Q: What does GGA-PBEsol give for barium yttrium zirconium oxide (Ba2YZrO6) (space group C2/m) (P = 20 GPa) (remark: doubtful: the average over energy may be far from the value at the Fermi level itself, and can even change the other way)?
A: The D(E) averaged from about 0.2 eV below to about 0.2 eV above E_F is 0.995 states/eV per atom.

Q: What does r²SCAN give for Mn3Fe2Ni2 (space group Imm2) (at 15 GPa) (remark: doubtful)?
A: The D(E) averaged from about 0.2 eV below to about 0.2 eV above E_F is 0.865 states/eV per atom, the spin polarization around the Fermi energy is -3.58 % and the highest spin moment of any atom is 2.700 μB.

Task: estimate the r²SCAN result for Ti3MoAl2 intermetallic (space group P-3m1) (uniaxial strain ∥ [0001]: +1.5%, transverse dimensions constant) (remark: doubtful: the average over energy may be far from the value at the Fermi level itself, and can even change the other way).
Answer: D(E) averaged from about 0.2 eV below to about 0.2 eV above E_F 0.410 states/eV per atom

Q: What does GGA-PBEsol give for YRu2Cd3 intermetallic (space group P6/mmm) (P = 5 GPa)?
A: The D(E) averaged from about 0.2 eV below to about 0.2 eV above E_F is 0.942 states/eV per atom.

Task: estimate the LDA (VWN) result for ZrSnSe2Te2 (space group P-3m1).
Answer: D(E) averaged from about 0.2 eV below to about 0.2 eV above E_F 0.318 states/eV per atom

When unstrained SrFeO3 (cubic perovskite, Pm-3m) is measured, the ordered moment is 2.96 μB (single crystal, for Fe, 2 K, single-crystal neutron diffraction).
Task: estimate the GGA-PBEsol result for cubic SrFeO3 (+2% (111) biaxial strain).
Answer: D(E) averaged from about 0.2 eV below to about 0.2 eV above E_F 0.228 states/eV per atom, spin polarization around the Fermi energy -28.36 %, highest spin moment of any atom 2.805 μB, elastic strain energy 9.090 meV per atom and avg. in-plane stress (+ = tension) 6.777 GPa

Task: estimate the HSE result for magnesium indium sulfide (MgIn2S3) (space group P-3m1).
Answer: D(E) averaged from about 0.2 eV below to about 0.2 eV above E_F 0.277 states/eV per atom

Experiment gives unstrained Fe3Sn (D0_19, P63/mmc) an ordered moment of 2.27 μB (for Fe, 77 K).
Task: estimate the TM result for Fe3Sn intermetallic (space group P6_3/mmc) (biaxially strained by +1% in the (10-10) plane, cell otherwise fixed).
Answer: D(E) averaged from about 0.2 eV below to about 0.2 eV above E_F 0.599 states/eV per atom, spin polarization around the Fermi energy -2.34 % and highest spin moment of any atom 2.341 μB

Task: estimate the rVV10 result for Pu2Co (space group P-62m).
Answer: D(E) averaged from about 0.2 eV below to about 0.2 eV above E_F 3.363 states/eV per atom, spin polarization around the Fermi energy 71.48 % and highest spin moment of any atom 4.767 μB

Task: estimate the GGA-PBEsol result for Ge4SiC (space group P3m1) (-2% (0001) biaxial strain).
Answer: D(E) averaged from about 0.2 eV below to about 0.2 eV above E_F 0.217 states/eV per atom, elastic strain energy 8.510 meV per atom and avg. in-plane stress (+ = tension) -3.386 GPa

Task: estimate the GGA-PBEsol result for gold copper phosphide (Au2CuP) (space group P4/mmm).
Answer: D(E) averaged from about 0.2 eV below to about 0.2 eV above E_F 0.396 states/eV per atom

Q: What does AM05 give for SrPdAl intermetallic (space group P-62m)?
A: The D(E) averaged from about 0.2 eV below to about 0.2 eV above E_F is 0.557 states/eV per atom.

Q: What does SCAN give for TaAgCu intermetallic (space group P4/nmm)?
A: The D(E) averaged from about 0.2 eV below to about 0.2 eV above E_F is 0.389 states/eV per atom.

Task: estimate the r²SCAN result for Ca2Zn2GeSn (space group P-6m2).
Answer: D(E) averaged from about 0.2 eV below to about 0.2 eV above E_F 0.194 states/eV per atom, modulus of rigidity (Hill average) 37.71 GPa, VRH Young's modulus 90.59 GPa, elastic stiffness c11 136.0 GPa, elastic stiffness c12 38.57 GPa and elastic stiffness c13 23.99 GPa

Task: estimate the PBEsol+SOC result for FeRhPdGa intermetallic (space group F-43m).
Answer: D(E) averaged from about 0.2 eV below to about 0.2 eV above E_F 0.991 states/eV per atom, highest spin moment of any atom 3.023 μB and maximum absolute m_orb over all atomic sites 0.084 μB

Q: What does SCAN give for tantalum carbide (TaC) (space group Cmcm)?
A: The D(E) averaged from about 0.2 eV below to about 0.2 eV above E_F is 0.257 states/eV per atom and the avg. Fermi velocity v_F is 7.553 10⁵ m/s.